Compound & Symmetry & Functional & Remark & Average volume per atom [Å³ per atom] & lab value \\
\hline
Al3InSb4 & P-43m, No. 215 & MACE-MPA-0 (machine-learned potential) & - & 31.3 & - \\
ThTl3 & Pm-3m & SevenNet-l3i5 (machine-learned potential) & - & 28.3 & - \\
Co3Cu2 & Immm, No. 71 & DFT (LDA) & - & 10.4 & - \\
Fe4Co2NiPd & Pmma & DFT-PBEsol & - & 11.4 & - \\
ferroelectric LiTaO3 & R3c & DFT-PBE & - & 10.8 & volume = 10.56 Å³/atom (diffraction) \\
ZnCdAl4O8 & F-43m & SevenNet-0 (machine-learned potential) & - & 10.3 & - \\
PdSSe & Pca21, No. 29 & DFT-PBEsol & - & 19.9 & - \\
GeN2Sn & Ima2, No. 46 & MACE-MPA-0 (machine-learned potential) & - & 14.3 & - \\
BaCaN2Zn & Cmcm, No. 63 & DFT (LDA) & - & 18.3 & - \\
W6Zr & Fmmm, No. 69 & MACE-MPA-0 (machine-learned potential) & - & 16.8 & - \\
MoSe4W & Pmma, No. 51 & optB88-vdW & - & 21.4 & - \\
AlGaO6Sc2 & R3, No. 146 & DFT-PBEsol & - & 10.2 & - \\
AlInN8Sc4Y2 & P-1, No. 2 & MACE-MPA-0 (machine-learned potential) & - & 12.2 & - \\
AlGaSb2 & P-4m2 & DFT (r2SCAN) & - & 29.2 & - \\
AlScSe3 & P3m1, No. 156 & rev-vdW-DF2 & - & 24.6 & - \\
AlGa3Sb4 & Amm2, No. 38 & DFT (LDA) & - & 28.0 & - \\
Co3FeNi3Pt & P-4m2, No. 115 & MACE-MPA-0 (machine-learned potential) & - & 11.7 & - \\
AsIn2P & P3m1, No. 156 & GFN1-xTB (tight binding) & - & 27.3 & - \\
body-centered cubic tantalum & - & DFT-PBEsol & - & 17.7 & volume = 18.06 Å³/atom (diffraction) \\
O8Si2SnTi & P3m1, No. 156 & DFT (r2SCAN) & - & 21.4 & - \\
Mo4SSe7 & R3m, No. 160 & DFT (LDA) & - & 19.3 & - \\
CGeSi2 & P-4m2, No. 115 & DFT (r2SCAN) & - & 15.1 & - \\
TaNbC & P3m1 & PET-OMat-S (machine-learned potential) & - & 14.1 & - \\
AlCu & R-3m, No. 166 & PET-OMAD-S (machine-learned potential) & - & 13.3 & AlCu (C2/m): volume = 14.03 Å³/atom (diffraction) \\
2H-tungsten ditelluride & - & rev-vdW-DF2 & - & 25.7 & - \\
HgZn2O3 & Cm & AM05 & - & 13.5 & - \\
FeNiS2Tl & I-4m2, No. 119 & PET-OMat-S (machine-learned potential) & not the ground state & 18.6 & - \\
CoCuNi & Imm2, No. 44 & optB88-vdW & - & 11.2 & - \\
TiNb2Al8 & C2/m & PET-OMat-S (machine-learned potential) & - & 16.2 & - \\
AlIn2N4Y & R-3m, No. 166 & PW91 & - & 12.5 & - \\
Cd4LaNaP4 & P2/m, No. 10 & PET-MAD-S 1.6 (machine-learned potential) & - & 23.1 & - \\
MgNa4O8Si2Zn & P1, No. 1 & DFT-PBE & - & 13.1 & - \\